hcp Mg (P63/mmc) by MACE-MPA-0 (machine-learned potential) → V/N 22.8 Å³ per atom; vs experiment: volume = 23.24 Å³/atom (diffraction)
Na2NbSbO6 (R-3), ordered, space group R-3, 100% unlike pairs by WC (remark: doubtful: it includes the strain energy of another functional's geometry) → E − E(R3 ordering) 1.738 meV atom⁻¹